Computed values

Formula & Space group & Case & Theory & Result & experiment \\
\hline
LuGa31O48 & No. 146 & - & B3LYP & average volume per atom 10 Å^3/atom & - \\
luzonite-type In3GaAs4 & P-43m & - & r2SCAN meta-GGA & computed electronic band gap 0.2 eV & In3GaAs4 (alloy, F-43m): band gap 0.57 eV (13 K, photoluminescence) \\
ilmenite-type MgMnO3 & - & neutral manganese-site vacancy (V_Mn) & r²SCAN+U with the RPA's correction & manganese vacancy energy E_vac with the random-phase approximation (RPA) correction 11.28 eV & - \\
scheelite-type SrMoO4 & I41/a & - & DD-RSH-CAM with spin-orbit coupling & computed DD-RSH-CAM direct–fundamental gap difference Eg,dir − Eg 0.00 eV & - \\
MoNi15Si24 & No. 156 & (10-11) surface plane, spin polarization neglected & r2SCAN meta-GGA & γ_surf 1.7 J/m2 & - \\
MgS2O7 & P-1 & - & r2SCAN meta-GGA & separation between the STH level and the top of the valence band 2.63 eV; self-trapping energy for holes 1.07 eV & - \\
Y2ScIn & P21/m & - & r2SCAN meta-GGA & computed electronic band gap 0.0 eV & - \\
ZnIn4P4S & No. 160 & - & HSE06+D3 & magnetic moment 0.0 μB per atom & - \\